Zr2PtAu [P4/mmm]
functional: r2SCAN
enthalpy of formation: -0.73 eV/atom

dolomite-type SrMgC2O6
functional: r2SCAN
remark: without LO-TO splitting
ω_max(Γ): 1455 cm-1

PtCo2Pd [P4mm]
functional: EAM (force field)
Voigt–Reuss–Hill shear modulus: 64.10 GPa
Young's modulus (Voigt–Reuss–Hill average): 174.8 GPa
second-order elastic constant C11: 322.1 GPa
second-order elastic constant C12: 151.9 GPa
second-order elastic constant C13: 189.9 GPa
second-order elastic constant C33: 226.7 GPa

BaSrTa2O6 [P4/mmm], +1.2% shear, axes [001] and [110]
functional: PBEsol
e-ph coupling constant: 0.232
electron mean free path (EMFP) at 300 K: 16.16 nm

TaAl2 [P6222], pressurized to 10 GPa
functional: PBEsol
cell volume per atom: 15.4 Å³/atom

ordered VS1.5Te0.5 [P3m1], constrained to the Ge2S3Te lattice
functional: r²SCAN+rVV10
nearest-neighbor distance averaged over all atoms: 2.444 Å
mean first-shell distance at the V site: 2.383 Å

MgHfP2 [R-3m]
functional: r²SCAN+SOC
computed band gap: 0.00 eV

SrTi2Pt2 [I4/mmm], constrained to the SrZr2Pt2 lattice
functional: vdW-DF-C09
density of states within about 0.2 eV of the Fermi energy: 0.793 states/eV per atom

AlGaV2O8 [Cm]
functional: HSE06
computed band gap: 3.93 eV

Li3H3P2 [Pm]
functional: PBEsol
softest optical mode frequency at q = 0 (negative if unstable): -174.3 cm-1
direction-averaged optical dielectric constant: 4.825
long-wavelength index of refraction (isotropic average): 2.197

K2PbCl6 [P-3m1]
functional: PET-OMat-S (machine-learned potential)
enthalpy of formation: -1.44 eV/atom

SrZrF6 [Fm-3m]
functional: SevenNet-l3i5 (machine-learned potential)
enthalpy of formation: -3.86 eV/atom

PtS6F2 [C2/m]
functional: r²SCAN+rVV10
enthalpy of formation: -0.54 eV/atom

zircon LuVO4, +1.2% uniaxial strain parallel to [001]
functional: r2SCAN
remark: without LO-TO splitting
ω_max(Γ): 919 cm-1
experiment: unstrained LuVO4 (I41/amd): highest zone-centre phonon 901 cm⁻¹ (Raman)

Ge2Sn2S3Se [R3m]
functional: PBEsol
remark: without LO-TO splitting
ω_max(Γ): 244 cm-1

Co4Al4SiGe [C2/m]
functional: N12
density of states within about 0.4 eV of the Fermi energy: 0.596 states/eV per atom